{"formula": "Li3ScMo2Ir6", "sg": "P-3m1", "xc": "r2SCAN+rVV10", "net moment [μB/atom]": 0.0}
{"formula": "tetragonal LaPdSi3", "sg": "I4mm", "case": "spin-orbit: if heavy", "xc": "r2SCAN", "logarithmic mean energy of the phonons that couple in r2SCAN, with any correction for spin-orbit coupling [meV]": 19.2, "London penetration depth without defects in r2SCAN, with any correction for spin-orbit coupling [nm]": 49, "coherence length without defects in r2SCAN, with any correction for spin-orbit coupling [nm]": 1661, "product of λ and the phonons' mean square energy in r2SCAN, with any correction for spin-orbit coupling [meV²]": 256}
{"formula": "orthorhombic Rb2Ag5Au5", "sg": "Pmmm", "xc": "r2SCAN", "density [g/cm³]": 10.48, "energy above competing phases [meV/atom]": 45, "cohesive energy [eV/atom]": 2.88, "states at Fermi level [per eV per atom]": 0.24}
{"formula": "Y4BiPdTe3", "sg": "R3m", "xc": "r2SCAN+rVV10", "width of the hyperbolic range of photon energy [eV]": 0.00, "chroma C*": 7, "lightness L*": 58, "redness a*": -3, "yellowness b*": -6, "least plasma energy over polarisations [eV]": 4.17}
{"formula": "tetragonal CdGa2SiP4", "sg": "P-42m", "xc": "DD-r2SCANH with spin-orbit coupling", "excess of the least direct gap over the band gap by DD-r2SCANH [eV]": 0.03}
{"formula": "cubic PtSnS", "sg": "P2_13", "case": "(210) surface", "xc": "r2SCAN", "surface energy [J/m2]": 1.1}
{"formula": "monoclinic CsInWO4BrCl", "sg": "C2/m", "xc": "HSE06", "calculated band gap [eV]": 4.5}
{"formula": "trirutile LiFe2F6", "sg": "P4_2nm", "case": "temperature: 300, grain: 50", "xc": "r2SCAN+U", "share of the heat-carrying phonons' scattering that is by four-phonon collisions at 300 K by the Boltzmann equation in r2SCAN+U [%]": 11.8, "free path beyond which half of the heat is carried at 300 K by the Boltzmann equation in r2SCAN+U [nm]": 11.9, "share of the lattice thermal conductivity in r2SCAN+U at 300 K that is left in grains of 50 nm [%]": 77}
{"formula": "orthorhombic Ba2Ge", "sg": "Pnma", "xc": "HSE06", "calculated band gap [eV]": 0.3}
{"formula": "trigonal GeSbTe", "sg": "P-3m1", "xc": "r2SCAN+rVV10", "shear modulus [GPa]": 22, "Young's modulus [GPa]": 55}
{"formula": "tetragonal Li3CaHf8Zr4N16", "sg": "I4/mmm", "xc": "r2SCAN", "volume [Å³/atom]": 11}
{"formula": "Sr3PbSeS3", "sg": "Pm-3m", "xc": "G0W0@r2SCAN", "complexity factor of the holes by G0W0": 0.9, "hole mass by G0W0, in the lightest direction [mₑ]": 0.20, "hole mass by G0W0, in the heaviest direction [mₑ]": 0.20, "assured complexity factor of the holes by G0W0": 0.9, "assured density-of-states mass of the holes by G0W0 [mₑ]": 0.18}
{"formula": "Cd2GeSiP4", "sg": "I-4", "case": "carriers: holes", "xc": "full matrix elements in PBEsol, on HSE06's bands", "hole mobility from full matrix elements [cm²/(V s)]": 320}
{"formula": "orthorhombic Lu4Sb3Se", "sg": "Cmmm", "case": "(201) surface", "xc": "r2SCAN", "surface energy [J/m2]": 0.6}
{"formula": "cation-ordered orthorhombic ZnTiN2", "case": "(100) surface", "xc": "r2SCAN", "surface energy [J/m2]": 1.7}
{"formula": "hexagonal RuB", "sg": "P6_3/mmc", "xc": "r2SCAN", "bulk modulus [GPa]": 312, "lab value": "RuB (P-6m2): bulk modulus 261 GPa (powder)"}